First-principles data

Crystal & Symmetry & System & Method & Mean atomic volume [A^3/atom] & lab value \\
\hline
LiCo$_{2}$O$_{4}$ & No. 10 & - & r2SCAN+U & 9.3 & - \\
LuIrSb & No. 216 & - & DFT (r2SCAN) & 22.4 & - \\
TiGeSe & P4/nmm & - & r2SCAN+rVV10 & 16.9 & - \\
Ba2YFeO6 & Fm-3m & - & r2SCAN+U & 13.8 & - \\
Cs$_{3}$Sb$_{2}$Cl$_{9}$ (cesium antimony chloride) & No. 160 & - & r2SCAN+rVV10 & 31.4 & Cs3Sb2Cl9 (P321): volume = 33.68 Å³/atom (diffraction) \\
ZrAlSn & No. 129 & - & DFT (r2SCAN) & 21.2 & - \\
RhSn & Pnma & no spin & DFT (r2SCAN) & 18.7 & RhSn (P213): volume = 16.92 Å³/atom (diffraction) \\
LiIrAl$_{2}$ & No. 225 & - & DFT (PBE) & 13.8 & volume = 13.54 Å³/atom (diffraction) \\
Cu$_{2}$Sn & No. 194 & - & r2SCAN+rVV10 & 15.4 & - \\
KRh$_{2}$Pb$_{2}$ & No. 139 & - & DFT (PBE) & 27.3 & - \\
Na3YSc2O6 & C2/m & - & DFT (r2SCAN) & 12.4 & - \\
Sm$_{2}$O$_{3}$ (samarium oxide) & No. 36 & - & DFT (r2SCAN) & 15.1 & Sm2O3 (C2/m): volume = 14.97 Å³/atom (diffraction) \\